First-principles data

orthorhombic Ti2ZrVSi4 in Pmmm, orthorhombic, lattice fixed to that of Ti2TaVSi4 / revTPSS / density of states within about 0.2 eV of the Fermi energy: 0.511 states/eV per atom
rhombohedral Ti2CSi in R-3m, rhombohedral / optB86b-vdW (remark: doubtful: it includes the strain energy of another functional's geometry) / formation energy per atom: -0.79 eV atom⁻¹
B1 MgO / PBE / Hill shear modulus: 119.9 GPa / isotropic Young's modulus in the Voigt–Reuss–Hill (VRH) scheme: 285.0 GPa / polycrystalline Poisson's ratio ν (Hill average): 0.188 / polycrystalline longitudinal sound velocity: 9.453 km/s / v_t (polycrystal): 5.857 km/s / Debye temperature Θ_D from the average sound velocity: 905.5 K; vs experimental value: shear modulus = 129 GPa (isotropic-solid value), Young's modulus = 320 GPa (cubic), Poisson's ratio = 0.18 (295 K, Voigt-Reuss-Hill average of measured elastic constants), longitudinal speed of sound = 9.708 km/s (rock salt, 298 K, Hill average from single-crystal constants, ultrasonic pulse), transverse speed of sound = 6.05 km/s (rock salt, polycrystal), Debye temperature = 946 K (limit as T approaches 0 K)
hexagonal Mg2TeSe in P-6m2, hexagonal / revTPSS (remark: doubtful: it includes the strain energy of another functional's geometry) / formation energy per atom: -1.10 eV atom⁻¹
Hg4S3Te in Cm / PET-MAD-S 1.6 (machine-learned potential) / formation energy per atom: -0.19 eV atom⁻¹
B2 NiAl in Pm-3m / revTPSS / C44: 135.2 GPa / polycrystalline Poisson's ratio ν (Hill average): 0.300 / polycrystalline longitudinal sound velocity: 6.824 km/s / v_t (polycrystal): 3.650 km/s / Debye temperature Θ_D from the average sound velocity: 534.6 K; vs experimental value: C44 = 112.1 GPa (single crystal), Poisson's ratio = 0.307
GaSe, two-dimensional crystal / PBEsol / electron affinity (EA): 3.74 eV
CsCl-type CdAg / LDA (remark: without LO-TO splitting) / top zone-centre optical mode: 146 cm⁻¹
hexagonal ScNi5 in P6/mmm, hexagonal / PBEsol / density of states within about 0.2 eV of the Fermi energy: 1.038 states/eV per atom / spin polarisation in the vicinity of the Fermi level: -15.68 % / maximum site-projected spin moment: 0.296 μB
orthorhombic CdSnCuO3 in Pmm2, orthorhombic / revTPSS / formation energy per atom: -0.80 eV atom⁻¹
Ti2MoN3 in P-3m1, at 3 GPa / PBEsol / density of states within about 0.2 eV of the Fermi energy: 0.497 states/eV per atom
beta-NaFeO2-type MgSiN2, uniaxial strain ∥ [010]: +2.4% / PBE+D3(BJ) / E_strain: 3.942 meV/atom / stress along the uniaxial loading direction (positive for tension): 4.978 GPa